Calculated properties

Ti2CrO6 [P-31m, No. 162] was studied in PBEsol, where its atomic volume equals 9.7 Å^3/atom.
Sr2AuGe2 [C2/m] was studied in LDA, where its atomic volume equals 24.5 Å^3/atom.
Fe2Sr3TeO9 [C2/m, No. 12] was studied in r2SCAN, where its atomic volume equals 12.3 Å^3/atom.
Within r2SCAN, OsHfGe [P-62m, No. 189] is found to have an atomic volume of 16.3 Å^3/atom.
Within HSE06, ZrCrSbO6 [P42nm, No. 102] is found to have an atomic volume of 11.4 Å^3/atom.
Al3Pt2Pr [C2/m, No. 12] was studied in r2SCAN, where its atomic volume equals 18.6 Å^3/atom.
Cd2CaTe3 [Cc, No. 9] was studied in r2SCAN+rVV10, where its atomic volume equals 37.5 Å^3/atom.
MgZn2Te2S [Imm2] was studied in r2SCAN+rVV10, where its atomic volume equals 26.3 Å^3/atom.
BaSrSiS4 [Pnma] was studied in HSE06, where its atomic volume equals 25.1 Å^3/atom.
columbite Nb2CdO6 was studied in r2SCAN, where its atomic volume equals 12.5 Å^3/atom.
RhCoCa3O6 [R-3c, No. 167] was studied in r2SCAN, where its atomic volume equals 11.8 Å^3/atom.
MoCa3O6 [R-3, No. 148] was studied in r2SCAN+rVV10, where its atomic volume equals 13.7 Å^3/atom.
When Tl3CO3F (P21/m) is measured, the volume is 18.27 Å³/atom (diffraction). Within r2SCAN+rVV10, Tl3CO3F [P21, No. 4] is found to have an atomic volume of 17.3 Å^3/atom.
ordered Ca3Mg0.875Zn0.125O4 [Fmmm, No. 69] was studied in r2SCAN0, where its atomic volume equals 12.6 Å^3/atom.
InSm2Te [R-3m, No. 166] was studied in r2SCAN+rVV10, where its atomic volume equals 30.6 Å^3/atom.
Within r2SCAN+rVV10, chalcopyrite SnZnP2 [I-42d, No. 122] is found to have an atomic volume of 22.4 Å^3/atom.
InTi3B [Pm-3m, No. 221] (ISPIN = 1) was studied in r2SCAN, where its atomic volume equals 16.1 Å^3/atom.
Within r2SCAN+rVV10, ordered Mg0.4Cd0.2Zn0.4Se [I-4m2, No. 119] is found to have an atomic volume of 25.0 Å^3/atom.
Within PBE0, V2ZrCaO8 [I-4m2, No. 119] is found to have an atomic volume of 12.5 Å^3/atom.
Ni3Ta2 [I4/mmm, No. 139] was studied in r2SCAN, where its atomic volume equals 13.5 Å^3/atom.
Within r2SCAN, AuK3Te [Cmcm, No. 63] is found to have an atomic volume of 39.9 Å^3/atom.
Within r2SCAN+rVV10, CdZn2Te3 [Imm2] is found to have an atomic volume of 30.1 Å^3/atom.
Experiment gives TiSrO3 (Pm-3m) a volume of 11.85 Å³/atom (diffraction). TiSrO3 [R-3, No. 148] was studied in r2SCAN, where its atomic volume equals 13.2 Å^3/atom.
Experimentally, HgGa2S4 (I-4) has a volume of 22.21 Å³/atom (diffraction). defect chalcopyrite HgGa2S4 [I-4] was studied in r2SCAN, where its atomic volume equals 22.9 Å^3/atom.
Within r2SCAN, Al3Co4Ti [I4/mmm, No. 139] is found to have an atomic volume of 11.8 Å^3/atom.
BiLaSrBaO6 [Pc, No. 7] was studied in HSE06, where its atomic volume equals 16.3 Å^3/atom.
NiCaRa [P21/m, No. 11] was studied in r2SCAN+rVV10, where its atomic volume equals 36.0 Å^3/atom.
NiGdGe [Pnma, No. 62] was studied in r2SCAN, where its atomic volume equals 18.0 Å^3/atom.
Experiment gives K2Ag4S3 (C2/m) a volume of 22.82 Å³/atom (diffraction). Within r2SCAN+rVV10, K2Ag4S3 [C2/m] is found to have an atomic volume of 22.3 Å^3/atom.
Within r2SCAN, FeWP [Pnma, No. 62] is found to have an atomic volume of 11.9 Å^3/atom.
TlO(OH) [Pmn21] was studied in r2SCAN, where its atomic volume equals 11.3 Å^3/atom.
ordered Rb0.6Na0.4 [Fdd2, No. 43] was studied in r2SCAN+rVV10, where its atomic volume equals 66.8 Å^3/atom.